Calculations on Ni4GaO8 in I-4m2 with r²SCAN yield a volume of 10.0 Å³/atom.
Calculations on Sr3V3Mo4S14F3 in P-6 with r²SCAN yield a volume of 19.5 Å³/atom.
With r²SCAN+U, we obtain for orthorhombic Li2CuPO4 in Pmn21, orthorhombic a volume of 10.1 Å³/atom.
With r²SCAN+rVV10, we obtain for tetragonal Pd2SiSe4 in I41/amd, tetragonal a volume of 20.9 Å³/atom.
With r²SCAN, we obtain for Li3Cu2Zn4 in P-3m1 a volume of 13.0 Å³/atom.
Calculations on tetragonal LiBaAgSiTe4 in I-4, tetragonal with HSE06+D3 yield a volume of 29.5 Å³/atom.
With HSE06, we obtain for Cu3HgZn2GaSiTe8 in P-4 a volume of 28.3 Å³/atom.
With r²SCAN+U, we obtain for rhombohedral molybdenum(III) oxide in R-3c, rhombohedral a volume of 12.0 Å³/atom.
With r²SCAN, we obtain for orthorhombic MgMnGe in Pnma, orthorhombic a volume of 19.8 Å³/atom. Measurements on MgMnGe (P4/nmm) find a volume of 17.14 Å³/atom (diffraction).
With HSE06, we obtain for hexagonal HgW6O18 in P6, hexagonal a volume of 13.8 Å³/atom.
Calculations on orthorhombic Zn5Ga12O2N14 in Imm2, orthorhombic with HSEsol yield a volume of 12.9 Å³/atom.
Calculations on orthorhombic Hf2Nb9Tc in Pmma, orthorhombic with r²SCAN yield a volume of 18.2 Å³/atom.
With HSE06, we obtain for B4AsP3 in Pmn21 a volume of 12.0 Å³/atom.
Calculations on monoclinic gold monoselenide in P21/c, monoclinic with r²SCAN+D4 yield a volume of 22.6 Å³/atom. Measurements on AuSe (C2/m) find a volume of 23.11 Å³/atom (diffraction).
Calculations on MgSb2O4 in P42/mbc with r²SCAN yield a volume of 15.4 Å³/atom.
Calculations on Na2BiTi2TaO3F12 in Cc with HSEsol yield a volume of 14.3 Å³/atom.
Calculations on cubic Hf6NbN8 in Fm-3m, cubic with r²SCAN yield a volume of 12.0 Å³/atom.
With r²SCAN, we obtain for monoclinic Ba2YbSc2S6 in C2/c, monoclinic a volume of 24.6 Å³/atom.
With r²SCAN+rVV10, we obtain for monoclinic BeSiSe3 in Cm, monoclinic (spin-unpolarized) a volume of 21.4 Å³/atom.
With r²SCAN, we obtain for tetragonal Ti2Mo2In in I4/mmm, tetragonal a volume of 17.0 Å³/atom.
With r²SCAN, we obtain for TlAgGeTe3 in Cc a volume of 35.2 Å³/atom.
Calculations on rhombohedral Mg4Sb2Te in R-3m, rhombohedral with vdW-DF-cx yield a volume of 26.2 Å³/atom.
With HSEsol, we obtain for orthorhombic MgAl4Te7 in Imm2, orthorhombic a volume of 31.6 Å³/atom.
Calculations on orthorhombic Cd2TeO5 in Cmcm, orthorhombic with r²SCAN yield a volume of 14.5 Å³/atom.